Computed values

orthorhombic Ag2NiGaF8 (Cmmm, no. 65), (010) surface, 7.4 Å slab by hybrid DFT (HSE06) => largest on-site spin moment 1.685 μB
theta-Al2O3, Nb_{Al} center (6-fold site), 1/12 substitution by GAM (remark: doubtful: differences from other cells or methods may come from unequal k-meshes, smearings or other settings) => largest on-site spin moment 1.518 μB
Mn2ClI5 (Amm2) by hybrid DFT (HSE06) => largest on-site spin moment 4.257 μB
trigonal BaOsFeO6 (P312, no. 149), neutral V_{O} center, simulation box of 27 atoms by r²SCAN+rVV10 => largest on-site spin moment 2.736 μB
wurtzite ZnO (P63mc), Mo substituting for Zn, 1 in 18 by r²SCAN+rVV10 (remark: doubtful: the result may have an error that comes from the set-up or the analysis) => largest on-site spin moment 1.210 μB
tetragonal CaMg6ZnO8 (P4/mmm, no. 123), neutral V_{Mg} center (site 3 of 3), simulation box of 32 atoms by HLE17 => largest on-site spin moment 0.266 μB
monoclinic ScVP2O8 (C2/m, no. 12) by BLYP => largest on-site spin moment 1.841 μB
U3O8 (P-31m) by vdW-DF-cx+U+SOC => largest on-site spin moment 0.585 μB, largest single-atom μ_orb (magnitude) 1.443 μB
triclinic CuWO4 by Hartree-Fock (remark: not the ground state) => largest on-site spin moment 0.950 μB; vs experimental value: ordered moment 0.67 μB (for Cu)
FeWO4Cl (P4/nmm) by r²SCAN+rVV10+SOC (remark: not the ground state) => largest on-site spin moment 4.081 μB, largest single-atom μ_orb (magnitude) 0.005 μB
rhombohedral FrRuF6 (R-3m, no. 166), (11-20) surface, 8.1 Å slab by DFT (PBEsol) => largest on-site spin moment 1.708 μB
tetragonal MnFe2Al (I4/mmm, no. 139) by DFT (r2SCAN) => largest on-site spin moment 2.648 μB
tetragonal Mg2Cd3S4Te (I-4m2, no. 119), Ag_{Cd} center (next to 4 S), 1/15 substitution by hybrid DFT (HSE06) => largest on-site spin moment 0.141 μB
delafossite YCuO2 (R-3m, no. 166), Sb_{Cu} center, 1/7 substitution by DFT (r2SCAN) (remark: doubtful: the result may have an error that comes from the set-up or the analysis) => largest on-site spin moment 0.278 μB
orthorhombic Mn2Fe2CoPd2Ni (Fmmm, no. 69) by hybrid DFT (HSE06) => largest on-site spin moment 4.051 μB
TbSeO3Cl (Pnma) by DFT (PBEsol) => largest on-site spin moment 5.804 μB